DFT results

MACE-MPA-0 (machine-learned potential) run on BaBiNaO6Ti (space group F-43m), at a pressure of 12 GPa finished: V/N = 12.8 Å³/atom
PBE run on CrO6W, two-dimensional (2D) nanosheet, strained +1% along both in-plane axes (remark: doubtful) finished: electron affinity (EA) = 8.14 eV
PBEsol run on Ti2NbN3 (space group P-3m1), +2.4% biaxial strain in the (0001) plane, other dimensions held finished: mean nearest-neighbor separation = 2.152 Å, shortest N–neighbor distance in the first coordination shell = 2.137 Å, largest N–ligand distance in the first coordination shell = 2.210 Å
r2SCAN run on Ge2Ru3Si2Zr (space group Pm) finished: V/N = 15.9 Å³/atom
PW91 run on 6H-zinc sulphide (space group P63mc) finished: calculated band gap = 2.01 eV; vs experimental value: band gap = 3.84 eV (6H)
rev-vdW-DF2 run on Lu4Ti3O12 (space group R-3), at 16 GPa finished: CBM effective mass = 1.30 m_0
r2SCAN run on HfTa3O8 (space group P4/mmm) finished: E_f = -2.81 eV/atom
AM05 run on As3B4Sb (space group Cm), (001) in-plane biaxial strain of -1% finished: calculated lowest direct band-gap energy E_dir = 1.429 eV
GFN1-xTB (tight binding) run on SnSi3C2Ge2 (space group Pmm2), +1% biaxial strain in the (001) plane (remark: doubtful: it relaxed to a cell whose proportions differ from the given one's by over 8%) finished: V/N = 16.7 Å³/atom
rVV10 run on ordered Ga0.75Al0.25N (space group R-3m), (0001) in-plane biaxial strain of +0.75% finished: CBM effective mass = 0.25 m_0
SevenNet-0 (machine-learned potential) run on potassium tetrafluorocuprate(II) (K2CuF4) (space group I4/mmm) (remark: not the ground state) finished: V/N = 15.9 Å³/atom; vs experimental value: volume = 15.64 Å³/atom (diffraction)
r2SCAN run on magnesium sulphide (MgS) (space group P3m1), (0001) in-plane biaxial strain of +2% finished: lowest zone-center optical phonon frequency (negative if imaginary) = 39.24 1/cm, average ε_∞ = 3.759, mean long-wavelength refractive index = 1.939, birefringence (n_e − n_o) = -0.001; vs experimental value: unstrained MgS (B1, Fm-3m): refractive index = 2.271 (at 589 nm); unstrained MgS (rock salt, Fm-3m): electronic permittivity = 5.1
PET-OMAD-S (machine-learned potential) run on Ga3N8V3 (space group P-6), (0001) in-plane biaxial strain of +1% finished: V/N = 13.0 Å³/atom
optB86b-vdW run on ZrZn (space group Pm-3m) finished: electronic DOS in a window of about ±0.2 eV centered on the Fermi energy = 0.292 states/eV per atom, average band velocity magnitude at E_F = 3.234 10⁵ m/s
HSE06@PBE run on Au6Cs4S5 (space group P31m), uniaxial strain ε = +0.5% along [0001] finished: calculated band gap = 3.12 eV
PET-OMAD-S (machine-learned potential) run on Ga2BP3 (space group Cc) finished: E_f = -0.32 eV/atom
LDA run on Mg2Cd3STe4 (space group Cm), -0.8% uniaxial strain along [010] finished: hole conductivity effective mass (directional harmonic mean) = 0.520 m_0
GW (G0W0 from PBE) run on tin carbide (SnC) (space group P63mc) finished: calculated lowest direct band-gap energy E_dir = 1.364 eV
PBE run on AlAu2V9 (space group Pmmm) finished: maximum local spin moment = 0.230 μB
PBE run on KLaRu2S6 (space group P4/mmm) finished: calculated band gap = 0.00 eV
PET-OMAD-S+D3(BJ) (machine-learned potential) run on SrHF (space group F-43m), +0.75% biaxial strain in the (001) plane finished: strain energy = 0.542 meV/atom, mean in-plane stress σ_∥ (positive = tensile) = 0.738 GPa
r2SCAN run on Ge2HfO8Zr (space group Amm2), lattice parameters set to HfZrTi2O8 values finished: CBM effective mass = 0.26 m_0
PET-OMAD-S (machine-learned potential) run on Ca4O8PbSn (space group P2/m), (100) in-plane biaxial strain of -1% finished: strain energy = 1.947 meV/atom, mean in-plane stress σ_∥ (positive = tensile) = -2.398 GPa
vdW-DF-cx run on BCT-zinc(II) oxide, (001) in-plane biaxial strain of +2% finished: CBM effective mass = 0.16 m_0; vs experimental value: unstrained ZnO (P63mc): electron mass = 0.24 m_e (298 K)
PBEsol run on CuAu-I ordered InGaAs2 (space group P-4m2) (remark: without LO-TO splitting) finished: highest optical phonon frequency at Γ = 237 1/cm
PBE run on CdCu4O6Zn (space group Cm) finished: crystal density = 5.698 g/cm^3, mean nearest-neighbor separation = 1.973 Å, lattice constant a = 7.216 Å, b-axis lattice constant = 5.523 Å, lattice parameter c = 7.729 Å, β (conventional cell) = 92.44 degrees
PBE run on ordered Hf0.25Ti0.75O2 (space group Cm), at a pressure of 5 GPa finished: V/N = 12.5 Å³/atom
PBE run on Ge2N8Si3Sn (space group Pm) finished: CBM effective mass = 0.38 m_0
HSE06 run on In2CdSnO4 (space group P4mm) (remark: doubtful: the step to a band edge, which was taken from another method's bands, may not hold here) finished: calculated band gap = 0.48 eV
LDA run on neodymium cuprate (Nd2CuO4) (space group I4/mmm), uniaxial strain ε = -1.5% along [001] finished: lattice constant a = 3.865 Å, lattice parameter c = 11.43 Å, crystal density = 8.092 g/cm^3, mean nearest-neighbor separation = 2.128 Å, shortest Cu–neighbor distance in the first coordination shell = 1.933 Å, largest Cu–ligand distance in the first coordination shell = 1.933 Å; vs experimental value: unstrained Nd2CuO4 (I4/mmm): a = 3.949, c = 12.187 Å (293 K, diffraction); unstrained Nd2CuO4 (tetragonal, I4/mmm): density = 7.3 g/cm³
PBE+U run on Hf2ZrTiS8 (space group Pmm2), at 4.5 GPa finished: hole conductivity effective mass (directional harmonic mean) = 0.365 m_0
HSE06@PBE run on rutile stannic oxide finished: calculated band gap = 2.38 eV; vs experimental value: band gap = 3.47 eV (298 K)